Simulation summary

[optB86b-vdW] CsGdZnTe₃ [Cmcm, orthorhombic]: E_form = -1.14 eV/atom
[OFR2] full-Heusler Ru₂HfSn: E_form = -0.62 eV/atom
[B3LYP] β-YF₃: E_form = -4.49 eV/atom; vs measured: formation enthalpy = -1720 kJ/mol (YF3 type)
[BLYP] La₂O₂Te [I4/mmm, tetragonal]: E_form = -3.11 eV/atom
[HSEsol] K₂ReH₉ [P6̄2m, hexagonal]: E_form = -0.35 eV/atom
[BEEF-vdW, with its ensemble's spread] antifluorite Mg2Ge [Fm-3m]: E_form = -0.24 eV/atom; vs measured: formation enthalpy = -115 kJ/mol (298 K, derived from thermodynamic data)
[r2SCAN+rVV10] chalcopyrite AgInTe₂: E_form = -0.33 eV/atom; vs measured: formation enthalpy = -115 kJ/mol, or -0.298 eV per atom (at 298 K, by electromotive force measurements)
[MS2] C15 HfV2 [Fd-3m]: E_form = 0.05 eV/atom
[LAK] NaIn(TeO₃)₂ [Pbca, orthorhombic]: E_form = -1.55 eV/atom
[optB86b-vdW] Re₂O₇ [P2₁2₁2₁, orthorhombic]: E_form = -1.63 eV/atom; vs measured: formation enthalpy = -1240.1 kJ/mol (298 K)
[r2SCAN0] MgTe₂O₅ [Pbcn, orthorhombic]: E_form = -1.56 eV/atom
[GGA-PBE] Rh₂Si [Pnma, orthorhombic]: E_form = -0.72 eV/atom
[r2SCAN+rVV10] filled skutterudite EuOs₄Sb₁₂: E_form = -0.21 eV/atom
[r2SCAN0] Ba₂BiFeS₅ [Pnma, orthorhombic]: E_form = -1.55 eV/atom
[GGA-PBEsol] Cr₃Si [Pm3̄n, cubic]: E_form = -0.40 eV/atom; vs measured: formation enthalpy = -141.5 kJ/mol (298 K)
[vdW-DF3-opt2] NH₄Cl [P4̄3m, cubic]: E_form = -0.67 eV/atom; vs measured: NH4Cl (solid, Pm-3m): formation enthalpy = -314.4 kJ/mol (298 K)
[LAK] WOCl₄ [I4, tetragonal]: E_form = -1.49 eV/atom; vs measured: formation enthalpy = -671.1 kJ/mol (tetragonal, 298 K)
[vdW-DF2] rhombohedral TiF₃: E_form = -3.64 eV/atom; vs measured: formation enthalpy = -1435.5 kJ/mol, or -3.7195 eV/atom (298.15 K)
[DFT-LDA] cubic Ag₂MoO₄: E_form = -1.31 eV/atom; vs measured: formation enthalpy = -200.4 kcal/mol
[revPBE+D3] cubic ZrO2 [Fm-3m]: E_form = -3.33 eV/atom; vs measured: ZrO2 (monoclinic, P21/c): formation enthalpy = -1080 kJ/mol (298 K)
[r2SCAN+rVV10] Bi7O5F11 [C2]: E_form = -2.25 eV/atom
[r2SCAN0] CaGa₂O₄ [Pna2₁, orthorhombic]: E_form = -2.50 eV/atom
[B3LYP] tetragonal LaC2 [I4/mmm]: E_form = -0.33 eV/atom; vs measured: formation enthalpy = -17 kcal/mol (298 K)
[GGA-PBEsol] Ba2YCu3O7 [Pmmm]: E_form = -1.91 eV/atom; vs measured: formation enthalpy = -2660 kJ/mol (solution calorimetry)
[vdW-DF3-opt2] Co₂B [I4/mcm, tetragonal]: E_form = -0.24 eV/atom
[r2SCAN meta-GGA] Pb4Ga4GeS12 [P-421c]: E_form = -0.73 eV/atom
[B3LYP] plattnerite (PbO₂): E_form = -0.80 eV/atom; vs measured: formation enthalpy = -277.4 kJ/mol (plattnerite, 298.15 K)
[GGA-PBEsol] USi₃ [Pm3̄m, cubic]: E_form = -0.44 eV/atom; vs measured: formation enthalpy = -130.5 kJ/mol (cubic, 298 K)
[optB88-vdW] C15 ZrV₂ [Fd3̄m, cubic]: E_form = 0.04 eV/atom
[HSE06 hybrid DFT] UB₄ [P4/mbm, tetragonal]: E_form = -0.66 eV/atom; vs measured: formation enthalpy = -58.7 kcal/mol (298 K)
[r2SCAN+rVV10, corrected for spin-orbit coupling] Ga₄SnSe₇ [Pc, monoclinic]: E_form = -0.66 eV/atom
[vdW-DF3-opt2] Ba₂ZnV₂O₈ [P2₁/c, monoclinic]: E_form = -2.79 eV/atom